DFT results

Q: What does TM give for Ti₃P (Pm3̄n)?
A: The theoretical band gap is 0.00 eV.

Task: estimate the r2SCAN+D4 result for K₂Mg₂PBi (P4mm).
Answer: theoretical band gap 1.19 eV

Task: estimate the r2SCAN-L result for Sn₂GeSi (Pmm2) (+0.75% biaxial strain in the (001) plane).
Answer: volume 28.3 Å³/atom

Q: What does r²SCAN give for LaY2C3O9F3 (Amm2) (remark: doubtful)?
A: The electron effective mass is 8.22 m_e.

Task: estimate the r²SCAN result for rhombohedral perovskite potassium metaniobate (-1% biaxial strain in the (0001) plane).
Answer: static dielectric constant 37.5
Experiment gives unstrained KNbO3 (perovskite, Amm2) a static permittivity of 700 (298 K).

Task: estimate the PBEsol result for gadolinium scandium oxide (GdScO₃) (Pnma) (+1% uniaxial strain along [100]).
Answer: largest spin moment on one atom 6.850 μB, energy relative to the unstrained cell 0.903 meV/atom and uniaxial stress, positive in tension 2.359 GPa

Q: What does MS-B86bl give for AuTi₂Hf (P4/mmm)?
A: The density of states within about 0.2 eV of the Fermi level is 0.962 states/eV per atom and the mean Fermi velocity is 2.282 10⁵ m/s.

Q: What does PET-OMAD-S (machine-learned potential) give for Ag₂ScNaCl₆ (R3)?
A: The formation energy is -1.40 eV/atom.

Task: estimate the r2SCAN+rVV10 result for Nb₂SrBaO₆ (Fm3̄m) (at 10 GPa).
Answer: density of states within about 0.2 eV of the Fermi level 0.225 states/eV per atom

Q: What does rVV10 give for Pt₂Ta₂HfS₁₀ (C2/m) (-1.5% biaxial strain in the (100) plane)?
A: The density of states within about 0.4 eV of the Fermi level is 0.300 states/eV per atom, the energy relative to the unstrained cell is 3.349 meV/atom and the mean in-plane stress, positive in tension is -1.749 GPa.

Q: What does PBE0 give for CuSrSeF (P4/nmm)?
A: The theoretical smallest direct gap is 3.201 eV.
Measurements on CuSrSeF (P4/nmm) find a band gap of 2.8 eV (film, UV-vis-NIR optical transmission).

Task: estimate the r²SCAN result for MoWHfTa (F4̄3m) (remark: without LO-TO splitting).
Answer: highest zone-center phonon 195 cm-1

Q: What does HSE06 give for Sn₂TiO₆ (P3̄1m) (remark: without LO-TO splitting)?
A: The highest zone-center phonon is 736 cm-1.

Q: What does MACE-MPA-0 (machine-learned potential) give for NiCu₅Co₂ (P2/m)?
A: The bulk modulus is 149 GPa.

Task: estimate the PET-MAD-S 1.6 (machine-learned potential) result for Zn₂Hg₃CdTe₆ (P3m1).
Answer: volume 33.1 Å³/atom

Task: estimate the r2SCAN+rVV10 result for Cs₄OBrI (I4mm).
Answer: theoretical band gap 1.05 eV